First-principles data

wurtzite Al0.75Sc0.25N doped with 8.33% Y on the cation sites, (0001) film at +1% biaxial strain, one quasi-random Al32Sc12Y4N48 cell
functional: r2SCAN+rVV10
remark: not checked against measurements
a-axis lattice constant: 3.317 Å
lattice parameter c: 4.973 Å

wurtzite-type AlN with calcium substituted on 16.7% and hafnium on 16.7% of the cation sites, (0001) film at -1% biaxial strain, one quasi-random Al32Ca8Hf8N48 cell
functional: DFT (LDA)
remark: not checked against measurements
a-axis lattice constant: 3.244 Å
lattice parameter c: 5.141 Å

Zr5Te4 (I4/m)
functional: DFT (r2SCAN)
cell parameter a: 10.861 Å
c: 3.882 Å
experiment: a = 10.766, c = 3.842 Å (293 K, diffraction)

polar orthorhombic Hf0.5Zr0.5O2 (S.G. 29, Pca21), 1.56% O site vacancies, uncompensated, stress-free, one quasi-random Hf16Zr16O63 cell
functional: DFT (LDA)
remark: not checked against measurements
a-axis lattice constant: 5.197 Å
unit-cell dimension along the b axis: 4.997 Å
lattice parameter c: 5.004 Å

anatase-phase TiO2/SiO2 superlattice with (001) interfaces, 1 and 1 cation planes in turn, stress-free, space group I-4m2, the ideal anatase cell's axes a ≤ b
functional: r2SCAN+rVV10
remark: not checked against measurements
a-axis lattice constant: 3.592 Å
length of lattice vector b: 3.592 Å
c: 9.258 Å
cell volume divided by the number of formula units: 29.87 Å^3

hexagonal LuRh3B2 (#191)
functional: RPBE
cell parameter a: 5.4162 Å
c: 3.1466 Å

Mg/Ta co-substituted AlN in the layered hexagonal phase, kept flat, with cation-site fractions of 16.7% and 8.33%, respectively, clamped to the wurtzite phase's (0001) plane at +1% biaxial strain, one quasi-random Al36Mg8Ta4N48 cell
functional: DFT (LDA)
remark: not checked against measurements
a-axis lattice constant: 3.195 Å
lattice parameter c: 4.333 Å

Ruddlesden-Popper phase Ca2ZrO4, (001) film at +2% biaxial strain, space group Pbca, the ideal Ruddlesden-Popper cell's axes a ≤ b
functional: r2SCAN+rVV10
remark: not checked against measurements
a-axis lattice constant: 4.131 Å
length of lattice vector b: 4.131 Å
c: 11.579 Å
cell volume divided by the number of formula units: 98.80 Å^3
mean bridging-anion bond angle between neighbouring octahedra: 148.5 deg

layered hexagonal (held flat) AlN with B on 12.5% of the cation sites and Y on 12.5% of the cation sites, stress-free, one quasi-random Al36B6Y6N48 cell
functional: DFT (PBEsol)
remark: not checked against measurements
a-axis lattice constant: 3.402 Å
lattice parameter c: 4.181 Å

Ti-doped layered hexagonal Al0.67Sc0.33N with charge-compensating cation vacancies (Ti on 6.25%, vacancies on 2.08% of cation sites), layers held flat, stress-free, one quasi-random Al28Sc16Ti3N48 cell
functional: DFT (r2SCAN)
remark: not checked against measurements
a-axis lattice constant: 3.451 Å
lattice parameter c: 4.295 Å

wurtzite GaN doped with 33.3% Sb on the cation sites, stress-free, one quasi-random Ga32Sb16N48 cell
functional: r2SCAN+rVV10
remark: not checked against measurements
a-axis lattice constant: 3.292 Å
lattice parameter c: 5.587 Å

wurtzite-type AlN with zinc substituted on 8.33% and silicon on 8.33% of the cation sites, (0001) film at -2% biaxial strain, one quasi-random Al40Zn4Si4N48 cell
functional: DFT (r2SCAN)
remark: not checked against measurements
a-axis lattice constant: 3.043 Å
lattice parameter c: 5.048 Å

aluminum-doped Ga0.75Sc0.25N, rocksalt phase, doping level 16.7% of cation sites, stress-free, one quasi-random Ga28Sc12Al8N48 cell
functional: r2SCAN+rVV10
a-axis lattice constant: 4.264 Å

Ga0.75Sc0.25N with 2.08% cation-site B doping in the layered-hexagonal (h-BN-type) phase, layers held planar, stress-free, one quasi-random Ga35Sc12BN48 cell
functional: DFT (r2SCAN)
remark: not checked against measurements
a-axis lattice constant: 3.393 Å
lattice parameter c: 4.646 Å

8-formula-unit anatase TiO2 cell containing 2 Nd_Ti and 1 oxygen vacancy (V_O), lowest arrangement found, stress-free, space group P1, the ideal anatase cell's axes a ≤ b
functional: DFT (LDA)
remark: not checked against measurements; the anatase cell is probably only metastable; the anatase cell is partly reconstructed
a-axis lattice constant: 3.679 Å
length of lattice vector b: 3.880 Å
c: 10.683 Å
cell volume divided by the number of formula units: 37.54 Å^3
maximum lattice angle deviation from 90°: 8.8 deg

polar orthorhombic ZrO2 (S.G. 29, Pca21), 1.56% O site vacancies, uncompensated, (111) film at -2% biaxial strain, Zr32O63 cell
functional: DFT (r2SCAN)
remark: not checked against measurements
a-axis lattice constant: 5.233 Å
unit-cell dimension along the b axis: 5.038 Å
lattice parameter c: 5.059 Å